Computed values

When AgPd₂Sc₃ in P4/mmm is calculated with MACE-MPA-0 (machine-learned potential), the elastic stiffness constant C44 is 36.86 GPa, the VRH Poisson's ratio is 0.341, the v_L (polycrystal) is 4.345 km s⁻¹, the transverse sound velocity v_t of the polycrystalline aggregate is 2.135 km s⁻¹ and the Debye temperature derived from elastic moduli is 267.9 K.

When AgAs₃Ge₂ in Cc is calculated with PET-OMat-S (machine-learned potential), the bulk modulus is 53 GPa.

We ran MACE-MPA-0 (machine-learned potential) on FePt3Pd12 in P4/mmm and found that its elastic stiffness constant C44 is 89.84 GPa, its VRH Poisson's ratio is 0.344, its v_L (polycrystal) is 4.443 km s⁻¹, its transverse sound velocity v_t of the polycrystalline aggregate is 2.170 km s⁻¹ and its Debye temperature derived from elastic moduli is 292.7 K.

We ran MS-PBEl on SbInO3 in Pnma and found that its electron effective mass m* is 0.69 m₀.

We ran SG4 on Ba₄NiP in P2/m (at the lattice parameters of Ba₄PtP) and found that its DOS within ~0.2 eV of E_F is 0.694 states/eV per atom.

When C₆CrV₂ in P6/mmm (at the lattice parameters of V₂CrB₆) is calculated with r²SCAN+SOC, the magnetic moment per atom is 0.57 μ_B/atom.

We ran DFT-LDA on AlAu₂Zr in P6₃/mmc and found that its formation enthalpy is -0.63 eV atom⁻¹.

When Hf₃Si₄Ta₃ in Amm2 (+1% [100] uniaxial strain) is calculated with r2SCAN meta-GGA, the DOS within ~0.2 eV of E_F is 0.284 states/eV per atom, the strain energy per atom is 1.010 meV atom⁻¹ and the uniaxial normal stress (compression negative) is 2.102 GPa.

When Bi3NbO7 in C2221 (+1.6% biaxial strain in the (010) plane) is calculated with evGW0@r²SCAN, the calculated E_gap is 3.00 eV.

We ran r2SCAN meta-GGA on CoMoNb in I4mm and found that its mean atomic volume is 14.5 Å^3/atom.

We ran r²SCAN+rVV10 on Mn₂S₆Ti in C2/m (pressurized to 4 GPa) and found that its mean atomic volume is 17.4 Å^3/atom.

When CoFe₃Ni₈ in Cmmm (under biaxial strain of +0.5% in the (001) plane) is calculated with PBEsol+DMFT, the long-time d-shell moment in the paramagnet (maximum over sites) is 2.469 Bohr magnetons and the largest instantaneous d-shell magnetic moment is 2.709 Bohr magnetons.

We ran r2SCAN meta-GGA on Ag₂Ga₂ScSr in P3̄m1 and found that its bulk modulus is 62 GPa.

We ran HSE06 hybrid DFT on C₄H₁₂Cl₂CoN₂₀ in P4nc (pressurized to 4 GPa) and found that its mean atomic volume is 9.0 Å^3/atom. When C4H12Cl2CoN20 (P4nc) at ambient pressure is measured, the volume is 10.23 Å³/atom (153 K, diffraction).

When PtS₄V in Cm (uud state) is calculated with DFT-LDA, the largest atomic spin magnetic moment is 0.276 Bohr magnetons and the energy relative to the ferromagnetically initialized solution is 7.655 meV per V atom.

We ran HSE06 hybrid DFT on AlGaIn₈P₆Sb₄ in C2 and found that its calculated E_gap is 0.56 eV.

When Ti3NbAl8 in Cm (+2% uniaxial strain along [010], other dimensions held) is calculated with r2SCAN meta-GGA, the mean NN distance is 2.722 Å, the minimum first-shell distance around Ti is 2.710 Å and the maximum distance from Ti to its first-shell neighbors is 3.026 Å.

When CaCr₂S₄ in P2/m (uud state) is calculated with HSE06 hybrid DFT, the calculated E_gap is 2.05 eV.

When Ag₅Sn₃ in C2/m is calculated with r2SCAN meta-GGA, the mean atomic volume is 20.6 Å^3/atom.

We ran r2SCAN meta-GGA on Ag₂LuMg in P4/mmm and found that its Debye temperature derived from elastic moduli is 231.5 K.

We ran DFT (PBEsol) on Cs2PbCl5Br in I4mm and found that its bulk modulus is 11 GPa.

We ran DFT-LDA on HgSeSn in R3m (remark: doubtful: it includes the strain energy of another functional's geometry) and found that its formation enthalpy is 0.10 eV atom⁻¹.

When H₂Hg₂O₃ in P3̄m1 (at the lattice parameters of H₂Cd₂O₃) is calculated with BEEF-vdW, the calculated E_gap is 0.00 eV.

We ran r2SCAN meta-GGA on InSc₂Te in R3m and found that its mean atomic volume is 25.6 Å^3/atom.

We ran HSE06 hybrid DFT on Li2PbSnS2Se2 in P2 (+1.5% biaxial strain in the (001) plane) and found that its maximum distance from S to its first-shell neighbors is 2.502 Å and its out-of-plane strain normal to (001) is -1.146 %.

When AlCo in Pnma is calculated with MACE-MPA-0 (machine-learned potential), the mean atomic volume is 12.0 Å^3/atom.

When CuGe₂MnSr in I4̄m2 (+3% strain along [001], no Poisson relaxation) is calculated with PBEsol+DMFT, the long-time d-shell moment in the paramagnet (maximum over sites) is 3.190 Bohr magnetons and the largest instantaneous d-shell magnetic moment is 3.410 Bohr magnetons.

When La2MnO4 in Fmmm is calculated with r2SCAN meta-GGA, the mean atomic volume is 14.0 Å^3/atom.

We ran r²SCAN+D3(BJ) on AlGa₂N₂Sb in P6₃mc and found that its mean atomic volume is 16.1 Å^3/atom.

We ran r2SCAN meta-GGA on Nb11Ta in Cmmm and found that its ρ is 9.234 g/cm^3, its mean NN distance is 2.851 Å, its a-axis lattice constant is 4.674 Å, its length of lattice vector b is 14.03 Å, its c is 6.597 Å and its average of the 8 shortest interatomic distances from the Ta site is 2.868 Å.

We ran rev-vdW-DF2 on S₆Sn₂W in C2/m (+2% [010] uniaxial strain) and found that its DOS within ~0.2 eV of E_F is 0.485 states/eV per atom, its strain energy per atom is 2.336 meV atom⁻¹ and its uniaxial normal stress (compression negative) is 1.878 GPa.

When AgAlSe2 in R3m is calculated with DFT (PBEsol), the formation enthalpy is -0.42 eV atom⁻¹.